Calculated properties

Compound, Space group, System, observed, Method, Remark, Result
Sc2GaN3, C2/m, -, -, PBE, -, directionally averaged hole effective mass (harmonic mean) 0.513 m₀
rhombohedral AgBiSe2, -, -, volume = 24.77 Å³/atom (diffraction), PBE+D3, -, average volume per atom 24.5 Å³/atom
Sn4Te3Se, -, sheet, -, HSEsol, -, theoretical band gap Eg 1.14 eV
BiSbSe3, -, "free-standing 2D crystal, +1% biaxial strain in its plane", -, r2SCAN, doubtful, electron affinity χ 5.10 eV
orthorhombic TaRuO4, Pmn21, -, -, r2SCAN, doubtful: it includes the strain energy of another functional's geometry, E_form -2.15 eV atom⁻¹
HfTi3O8, Cmmm, -3% biaxial strain in the (100) plane, -, r2SCAN, -, average volume per atom 10.4 Å³/atom
monoclinic HfSiO4, C2, -, "HfSiO4 (hafnon (zircon structure), I41/amd): formation enthalpy = -2050.6 kJ/mol (298 K, drop solution calorimetry)", PBE, -, E_form -3.02 eV atom⁻¹
PbSi4C5, I-4, -, -, PBE0@PBE, -, theoretical band gap Eg 3.40 eV